Computed values

SevenNet-0 (machine-learned potential) gives RbMg4Sb3 [P4/mmm] (+1% uniaxial strain along [001]) a ΔE vs. the undeformed cell of 0.181 meV atom⁻¹ and a longitudinal stress in uniaxial tension (+) or compression (−) of 0.166 GPa. PET-OMAD-S+D3(BJ) (machine-learned potential) predicts that C7H3IN4 [P21] (at 1.5 GPa) has a cell volume per atom of 11.2 Å³ per atom. Experiment gives C7H3IN4 (P21) at ambient pressure a volume of 13.22 Å³/atom (100 K, diffraction). SevenNet-l3i5 (machine-learned potential) gives YGeTaO6 [P312] (-2% (0001) biaxial strain) a cell volume per atom of 12.3 Å³ per atom. GAM gives Ca3SiO [Imma] (-4.5% biaxial strain in the (010) plane) a ΔE vs. the undeformed cell of 41.95 meV atom⁻¹ and an avg. in-plane stress (+ = tension) of -7.522 GPa. LDA gives Pd3Fe [Pmmn] (AFM ↑↓↑↓) a computed energy band gap of 0.00 eV. Measurements on Pd3Fe (Pm-3m) find a band gap of 0 eV (a metal, no gap). PBEsol gives IrMn3Ti2Hf2 [Pmmm] a density of electronic states g(E) within roughly 0.2 eV on either side of the Fermi level of 0.799 states/eV per atom, a spin polarization near E_F of -39.19 % and a maximum site-projected spin moment of 0.567 μB. vdW-DF-cx predicts that PbCoCu2Se4 [I-42m] has a magnetic moment per atom of 0.29 μ_B/atom. PBEsol+DMFT gives Ta2W3Ti2 [R-3m] (on the lattice of Ta2W3Mo2) a highest long-lived on-site d-electron moment in the paramagnetic (PM) phase of 0.166 μB, a maximum instantaneous local moment of a d shell of 1.611 μB and a mass enhancement m*/m of 1.062. PET-OMAD-S (machine-learned potential) gives Al4Cu2Nb3 [C2/m] a Voigt–Reuss–Hill shear modulus of 71.91 GPa, a Young's modulus (Voigt–Reuss–Hill average) of 184.2 GPa, a Poisson's ratio (Voigt–Reuss–Hill average) of 0.281, a longitudinal wave velocity of the polycrystalline aggregate of 6.147 km/s, a transverse acoustic velocity v_T in polycrystalline form of 3.394 km/s and a θ_D^el of 454.7 K. r2SCAN predicts that Ni2Ru4Lu5La [I4/mmm] has a density of electronic states g(E) within roughly 0.4 eV on either side of the Fermi level of 0.466 states/eV per atom. SOGGA11 predicts that ZrMgSe2 [P63/mmc] has a compression modulus of 87 GPa. TM predicts that Rh2PbAs [Pmc21] (remark: doubtful: it includes the strain energy of another functional's geometry) has a heat of formation of -0.25 eV/atom.